4H-ZnS (No. 186) (initial space group P63mc) was studied in GGA-PBEsol, where its formation energy equals -0.82 eV atom⁻¹. Experimentally, ZnS (zinc blende, F-43m) has a formation enthalpy of -203 kJ/mol (298 K).

TaRuIrCo (Pmmm) (+1.6% uniaxial strain along [100]) was studied in r²SCAN, where its longest Ru bond length in the first coordination shell equals 2.709 Å and its mean transverse normal strain equals -0.595 %.

YIr2Si2 (I4/mmm) was studied in GGA-PBE (remark: without LO-TO splitting), where its highest optical phonon frequency at Γ equals 481 cm^-1.

Within PBE0@PBE, cubic perovskite YAlO3 (No. 221) is found to have a calculated direct gap Eg,dir of 6.090 eV.

trigonal GaAlN2 (No. 156) (external pressure of 0.5 GPa) was studied in GGA-PBE, where its lowest q = 0 optical phonon frequency ν_opt (minus sign if imaginary) equals 182.6 cm^-1 and its ⟨ε∞⟩ equals 5.149. When Al0.5Ga0.5N (alloy, P63mc) is measured, the electronic permittivity is 4.4 (film, in the basal plane, infrared ellipsometry).

SrCaZr2O6 (Fm-3m) was studied in GGA-PBEsol, where its atomic volume equals 14.0 Å3/atom.

A nanosheet of CoCl2 (uniaxial ε = +1.5% along the shortest lattice translation) was studied in HSE03, where its VBM depth below vacuum equals 7.67 eV.

Within PBE0@PBE, orthorhombic SnTeO4 (No. 65) is found to have a calculated band gap of 2.09 eV.

orthorhombic BaCo2CN (No. 69) (biaxially strained by +3% in the (001) plane) was studied in GGA-PBE, where its calculated band gap equals 0.00 eV.

Within GGA-PBE, a nanosheet of WMo3SSe7 (remark: doubtful) is found to have an EA of 3.94 eV.

Within GGA-PBEsol, orthorhombic WMoO6 (No. 51) is found to have a formation energy of -2.07 eV atom⁻¹.

tetragonal PbSrTi2O6 (No. 123) was studied in GGA-PBEsol, where its crystallographic density Dx equals 6.750 g cm⁻³, its mean nearest-neighbour distance equals 2.116 Å, its unit cell dimension a equals 5.530 Å, its c equals 3.914 Å and its ⟨d⟩ from the Pb site to its 12 NNs equals 2.776 Å.

Within PBE+D3, monoclinic Mg2CdCaSe4 (No. 8) (+3% biaxial strain parallel to (001), zero out-of-plane strain) is found to have a hole conductivity effective mass (directional harmonic mean) of 0.735 mₑ.

Within SCAN, HfZr4O10 (I4/mmm) (-1.5% biaxial strain in the (001) plane) is found to have an electron effective mass of 0.78 mₑ.

hexagonal Ac3Ge (No. 194) was studied in PET-OMat-S (machine-learned potential), where its atomic volume equals 35.1 Å3/atom.

cubic Ti3Zn (No. 221) (lattice fixed to that of Ti3Au) was studied in MACE-MPA-0 (machine-learned potential), where its compression modulus equals 89 GPa.

Within LDA, rhombohedral Li2TaNbO6 (No. 148) (-2.4% uniaxial strain parallel to [0001]) (remark: doubtful) is found to have a hole conductivity effective mass (directional harmonic mean) of 1.608 mₑ.

Within PBE+D3(BJ), tetragonal Mg4ZnO5 (No. 87) is found to have a stiffness matrix element C33 of 282.8 GPa, a stiffness matrix element C44 of 130.7 GPa, a Poisson's ratio from the Hill-averaged bulk and shear moduli of 0.210, an isotropic aggregate VP of 8.595 km/s, a transverse sound velocity vt of the polycrystalline aggregate of 5.205 km/s and a Debye characteristic temperature from elastic data of 803.2 K.

Within PET-MAD-S 1.6 (machine-learned potential), hexagonal HfMoN2 (No. 187) is found to have an atomic volume of 10.6 Å3/atom.

Within GGA-PBEsol, a sheet of HfS2 is found to have an electron effective mass of 0.40 mₑ.

Li2SnWO6 (R3) was studied in PET-OMat-S+D3(BJ) (machine-learned potential) (remark: without LO-TO splitting), where its highest optical phonon frequency at Γ equals 844 cm^-1.

Within PET-OMAD-S (machine-learned potential), wurtzite MgSe (remark: without LO-TO splitting) is found to have a highest optical phonon frequency at Γ of 285 cm^-1.

orthorhombic SnGe (No. 69) (applied [100]–[010] shear of +2.4%) was studied in CHGNet 0.3.0 (machine-learned potential) (remark: doubtful: it relaxed to a cell whose proportions differ from the given one's by over 8%), where its energy difference ΔE with respect to the unstrained lattice equals -2.106 meV per atom and its shearing stress (τ) equals -0.100 GPa.

Within GGA-PBE, ilmenite NaSbO3 (R-3) (+1.2% biaxial strain in the (0001) plane) is found to have a strain perpendicular to the (0001) plane of -0.627 %.

Within HSE06@PBE, monoclinic Zr2N2O (No. 12) is found to have a calculated band gap of 3.12 eV.

Within MACE-MPA-0+D3(BJ) (machine-learned potential), Ba2TiPbO6 (Amm2) (-3% uniaxial strain along [100]) is found to have an atomic volume of 14.8 Å3/atom.

Within mBJ, tetragonal Y2Se2Te (No. 119) is found to have a hole conductivity effective mass (directional harmonic mean) of 1.154 mₑ.

Within rVV10, trigonal InGa3Te4 (No. 156) (+1.5% uniaxial strain parallel to [1-100]) is found to have a calculated band gap of 0.00 eV.

trigonal InB3N4 (No. 156) was studied in GGA-PBE, where its DOS within ~0.2 eV of EF equals 0.137 states/eV per atom, its isotropic shear modulus μ (Hill approximation) equals 140.2 GPa, its VRH Young's modulus equals 353.4 GPa, its stiffness matrix element C11 equals 399.0 GPa, its stiffness matrix element C12 equals 100.7 GPa and its stiffness matrix element C13 equals 175.7 GPa.

trigonal Co3Ni4Cu3 (No. 156) (-3% biaxial strain parallel to (0001), zero out-of-plane strain) was studied in PET-OMat-S (machine-learned potential), where its energy difference ΔE with respect to the unstrained lattice equals 29.38 meV per atom and its average in-plane stress (tensile positive) equals -14.96 GPa.

Ruddlesden-Popper Ba2PbO4 was studied in GGA-PBEsol, where its unit cell dimension a equals 4.323 Å, its c equals 13.26 Å, its crystallographic density Dx equals 7.317 g cm⁻³ and its mean nearest-neighbour distance equals 2.275 Å. As measured, it has a = 4.305, c = 13.273 Å and a density of 7.34 g/cm³ (tetragonal).

GaAlNAs (Pmm2) (on the lattice of GaAlNP) was studied in GGA-PBEsol, where its DOS within ~0.2 eV of EF equals 0.158 states/eV per atom and its average electron speed at the Fermi level equals 3.880 10⁵ m/s.